Crystal; Symmetry; Method; Remark; Result; measured
MoNi6Al; P4/mmm; DFT-r2SCAN; -; "Mo 4d orbital occupancy per atom 5.3; molybdenum 4d band centre (filled states only, Fermi level at zero) -3.89 eV; Ni 3d orbital occupancy per atom 8.8; nickel 3d band centre (filled states only, Fermi level at zero) -2.45 eV; Al 3p orbital occupancy per atom 2.5; aluminum 3p band centre (filled states only, Fermi level at zero) -4.50 eV"; -
BaCu3; Pmmn; DFT-r2SCAN; -; "lightness in the CIE L*a*b* color space 80; a* 4; CIELAB yellow-blue coordinate b* 9; C* (CIELAB color) 10"; -
ordered Hf0.875Ti0.125O2; P-1; DFT-r2SCAN; -; "mean Bader charge on hafnium atoms 2.73 e; mean Bader charge on titanium atoms 2.36 e; mean Bader charge on oxygen atoms -1.34 e"; -
ScHfIn; I4mm; DFT-r2SCAN; -; "unscreened Drude ħω_p 3.92 eV; minimum Drude plasma frequency over polarization directions 2.15 eV; ħω of the lowest plasmon 13.41 eV; fraction of incident sunlight absorbed by an opaque specimen 45 %; visible light transmittance of a 10 nm film 22 %; width of the hyperbolic frequency range 0.13 eV"; -
KAgPdF6; P312; DFT-r2SCAN; -; "convex hull distance ΔE_hull 38 meV atom⁻¹; E_coh per atom 3.30 eV atom⁻¹; density ρ 3.90 g/cm^3"; -
ordered In0.0625Ga0.875Al0.0625; Amm2; DFT-r2SCAN; -; "EFG Vzz (In) 4.88 ×10²¹ V/m²; asymmetry parameter of the electric field gradient at In 0.28; magnitude of CQ(In) 91.1 MHz; maximum indium nuclear quadrupole resonance (NQR) frequency 15.1 MHz; EFG Vzz (Al) 0.55 ×10²¹ V/m²; asymmetry parameter of the electric field gradient at Al 0.27"; -
Co4Ni5; I4/mmm; DFT-r2SCAN; -; "shear modulus G 91.4 GPa; E 241 GPa; Poisson ratio (ν) 0.32; density ρ 9.22 g/cm^3; B 220 GPa; universal anisotropy index A^U 2.5"; -
caesium chlorate (CsClO3); R3m; r2SCAN shifted to the HSE06 gap; -; "RI (long-wavelength limit) 1.62; high-frequency relative permittivity 2.64; refractive index n (λ = 589 nm) 1.64; birefringence Δn at long wavelengths 0.143; optical anisotropy Δn (589 nm) 0.150; Abbe coefficient 59"; refractive index 1.508 (powder, at 589 nm, along c, grain immersion in white light)
NbPtGa; P-6m2; DFT-r2SCAN; -; "real part of the dielectric function at 633 nm 7.1; imaginary dielectric function ε2(633 nm) 22"; -
Lu5Co4Ge10; P4/mbm; DFT-r2SCAN; -; "Ge 4s orbital occupancy per atom 1.3; germanium 4s band centre (filled states only, Fermi level at zero) -8.90 eV; Ge 4p orbital occupancy per atom 2.8; germanium 4p band centre (filled states only, Fermi level at zero) -3.45 eV"; -
InTiTe2; P-3m1; r2SCAN+rVV10; -; ΔHf -0.58 eV atom⁻¹; -
Bi2Cu2HfO4S2; I4/mmm; r2SCAN shifted to the HSE06 gap; -; "calculated optical absorption onset relative to Eg 0.41 eV; direct optical absorption onset E_onset at 10 μm⁻¹ 2.62 eV; α_dir(589 nm) 2.0 per μm; maximum theoretical PV efficiency for a 0.5-micrometer-thick absorber (direct absorption only) 18.1 %"; -
LaHfSbO6; P312; DFT-HSE06; -; "calculated minimum direct band gap 5.25 eV; calculated Eg^SOC 5.19 eV; calculated minimum direct band gap with spin-orbit coupling 5.22 eV"; -
Ag7Zn2In2; Imm2; DFT-r2SCAN; -; "closest Ag–Zn contact distance 2.65 Å; Zn–Zn nearest-neighbor distance 2.69 Å; closest Ag–In contact distance 2.77 Å; Ag–Ag nearest-neighbor distance 2.79 Å"; -
Ti4PdAl5; P4/mmm; DFT-r2SCAN; metallic, and in good metals electrons carry most of the heat; "Pugh's ductility index (B/G) 1.69; speed of longitudinal sound waves 6.93 km/s; sound velocity vT (shear mode) 3.99 km/s; average sound speed v_avg 4.43 km/s; Debye temperature θD 526 K; κph,min 1.3 W m-1 K-1"; -
Mg2Rh3Sb; Cmmm; DFT-r2SCAN; -; "Rh 4d orbital occupancy per atom 8.7; rhodium 4d band centre (filled states only, Fermi level at zero) -2.74 eV; Sb 5s orbital occupancy per atom 1.5; antimony 5s band centre (filled states only, Fermi level at zero) -11.23 eV; Sb 5p orbital occupancy per atom 3.4; antimony 5p band centre (filled states only, Fermi level at zero) -5.27 eV"; -